Computed values

trigonal Na2CaSe2 (space group P-3m1, trigonal) by r2SCAN+rVV10 → density 3.21 g/cm³, energy above competing phases 48 meV/atom, cohesive energy 3.61 eV/atom
monoclinic CoSbF6 (space group P2, monoclinic) by r2SCAN+U → density 5.18 g/cm³, energy above competing phases 152 meV/atom
orthorhombic copper antimony disulphide (space group Pnma, orthorhombic) by HSEsol → computed band gap 1.6 eV; vs experimental value: optical gap 1.4 eV (taken as an indirect edge, at an unstated temperature, by diffuse reflectance, on a powder)
monoclinic CsInP2 (space group P21, monoclinic) by r2SCAN+rVV10 → volume 31 Å³/atom
PbVO(BO3) (space group Pnma) by DFT (r2SCAN) → computed band gap 0.8 eV
tetragonal Na2Mn2MoN4 (space group I-42m, tetragonal) by DFT (r2SCAN) → largest atomic moment 3.70 μB, magnetisation 0.00 T, lead of parallel spins over the best other order -252 meV per magnetic atom
hexagonal InGaTe2 (space group P63mc, hexagonal) by DFT (r2SCAN) → energy of formation -0.4 eV/atom
BaEu2(BO3)2 (space group Cm) by DFT (r2SCAN) → net moment 1.3 μB/atom